Task: estimate the DFT (PBEsol) result for CuAgZnSiSTe3 (P1) (+1.6% biaxial strain in the (001) plane).
Answer: mean atomic volume 25.3 Å³ per atom

Task: estimate the rSCAN result for WC-type zirconium monotelluride (ε_biax = +1.6% in the (10-10) plane).
Answer: mean atomic volume 24.6 Å³ per atom
In the lab, unstrained ZrTe (P-6m2) shows a volume of 23.68 Å³/atom (diffraction).

Task: estimate the r2SCAN meta-GGA result for Mg6CdO7 (Immm).
Answer: mean atomic volume 9.9 Å³ per atom

Task: estimate the PET-OMAD-S (machine-learned potential) result for the Sr-Al-Zn-Ga compound SrAlZn2Ga (#44).
Answer: mean atomic volume 19.7 Å³ per atom

Task: estimate the PET-OMat-S (machine-learned potential) result for alpha-germanium(IV) nitride.
Answer: mean atomic volume 12.8 Å³ per atom

Task: estimate the r2SCAN+D3(BJ) result for TeP2O6F2 (#147) (ε_biax = +1% in the (0001) plane).
Answer: mean atomic volume 14.3 Å³ per atom

Task: estimate the r2SCAN+SOC result for Cs2HgSiSe4 (I-42m).
Answer: mean atomic volume 32.7 Å³ per atom

Q: What does HSE06 hybrid DFT give for the Mg-Sc-Co compound Mg2Sc2Co (#139)?
A: The mean atomic volume is 20.7 Å³ per atom.

Q: What does PET-OMat-S+D3(BJ) (machine-learned potential) give for LiAgB2S4 (#82)?
A: The mean atomic volume is 15.1 Å³ per atom.

Q: What does HSE06 hybrid DFT give for In3GaSeS3 (Pm) (-2% biaxial strain in the (001) plane)?
A: The mean atomic volume is 24.9 Å³ per atom.

Q: What does r2SCAN meta-GGA give for Hg2Zn3S2Se3 (#160)?
A: The mean atomic volume is 24.0 Å³ per atom.

Task: estimate the r2SCAN meta-GGA result for Ba2Au4ZnGaIn2 (#21).
Answer: mean atomic volume 24.7 Å³ per atom

Q: What does rVV10 give for VWS2Te2 (#156)?
A: The mean atomic volume is 22.3 Å³ per atom.

Q: What does DFT (PBEsol) give for BaPbTe2 (R-3m)?
A: The mean atomic volume is 37.6 Å³ per atom.

Task: estimate the r2SCAN meta-GGA result for Heusler FeCo2Ga (under uniaxial strain of +1.5% in the [111] direction).
Answer: mean atomic volume 11.5 Å³ per atom
Measurements on unstrained FeCo2Ga (Fm-3m) find a volume of 11.80 Å³/atom (diffraction).

Task: estimate the r2SCAN meta-GGA result for Ta4Cr3RuN4 (I4mm).
Answer: mean atomic volume 11.2 Å³ per atom

Q: What does HSE06 hybrid DFT give for δ-AuSn (#194) (under uniaxial strain of -1% in the [0001] direction)?
A: The mean atomic volume is 22.9 Å³ per atom.
Experiment gives unstrained AuSn (P63/mmc) a volume of 22.35 Å³/atom (diffraction).

Q: What does r2SCAN meta-GGA give for NaBaSF (P4/nmm) (+1.2% uniaxial strain along [001])?
A: The mean atomic volume is 22.7 Å³ per atom.

Task: estimate the DFT (PBEsol) result for kesterite-type copper zinc tin sulfide (under uniaxial strain of +3% in the [001] direction).
Answer: mean atomic volume 19.5 Å³ per atom
When unstrained Cu2ZnSnS4 (I-4) is measured, the volume is 20.02 Å³/atom (293 K, diffraction).

Q: What does DFT (PBEsol) give for the Zr-Ti-Ag compound ZrTiAg (#107) (under uniaxial strain of +1% in the [100] direction)?
A: The mean atomic volume is 18.6 Å³ per atom.

Task: estimate the HSE06 hybrid DFT result for L12 PdCu3 (#221) (external pressure of 3 GPa).
Answer: mean atomic volume 12.5 Å³ per atom
In experiments on PdCu3 (Pm-3m) at ambient pressure, the volume is 12.56 Å³/atom (diffraction).

Q: What does DFT (PBEsol) give for K3H2F (#139)?
A: The mean atomic volume is 20.5 Å³ per atom.

Task: estimate the SOGGA result for the W-Rh-Co compound W2RhCo (#139).
Answer: mean atomic volume 13.6 Å³ per atom

Task: estimate the HSE06 hybrid DFT result for gallium aluminum nitride (GaAlN2) (#166) (external pressure of 12 GPa).
Answer: mean atomic volume 8.4 Å³ per atom